Computed values

CdSnAsSb (R3m), +4.5% [0001] uniaxial strain, lateral dimensions fixed by r²SCAN → lowest zone-center optical phonon frequency (negative if imaginary) 41.01 cm⁻¹
NaRbK2OI2 (I4mm) by GGA-PBEsol → formation energy -1.4 eV per atom
intermetallic Y₂Rh₂Cu (Immm) by r²SCAN → Debye characteristic temperature from elastic data 264.6 K
tantalum phosphide (Ta₂P₃) (P6̄m2), lattice parameters set to Mo₂P₃ values by r2SCAN+SOC → DOS within ~0.2 eV of EF 0.560 states/eV per atom
bismuth niobium oxide (BiNbO₄) (P2/c) by r²SCAN → atomic volume 13 Å^3/atom; vs lab value: BiNbO4 (P-1): volume = 13.55 Å³/atom (diffraction)
ordered AlAs₀.₅Sb₀.₅ (P3m1), ε_biax = -1% in the (0001) plane by HSE → computed energy band gap 1.0 eV
calcium indium oxide (CaIn₂O₄) (Cmcm) by GGA-PBEsol → atomic volume 13 Å^3/atom
calcium cadmium oxide (Ca₃CdO₄) (Pm3̄m) by r²SCAN → mixing energy relative to CaO and CdO in the Fm3̄m structure -9.816 meV atom⁻¹
Cs2CdZrO4 (I-4) by optB88-vdW → formation energy -2.3 eV per atom
titanium tantalum antimonide (Ti₅TaSb₂) (P4̄m2) by PET-OMat-S (machine-learned potential) → formation energy -0.3 eV per atom
CGe₂Si₂ (R3m) by HSE → DOS within ~0.2 eV of EF 0.079 states/eV per atom
intermetallic Nb₃NiMo₄ (P4/mmm) by HSE → atomic volume 16 Å^3/atom
strontium cadmium oxide (Sr₂CdO₃) (Imm2), ε_biax = +0.8% in the (001) plane by r²SCAN (remark: without LO-TO splitting) → maximum zone-center phonon frequency (no LO-TO splitting) 475 cm⁻¹
Al7As4Sb3 (R3m) by SevenNet-0 (machine-learned potential) → lowest zone-center optical phonon frequency (negative if imaginary) 28.17 cm⁻¹
Al₂B₄As₃P₃ (Cm) by LDA → DOS within ~0.4 eV of EF 0.073 states/eV per atom
thallium manganese tin sulfide (Tl₂MnSnS₄) (I4̄2m) by r2SCAN+rVV10 (remark: doubtful: it includes the strain energy of another functional's geometry) → formation energy -0.7 eV per atom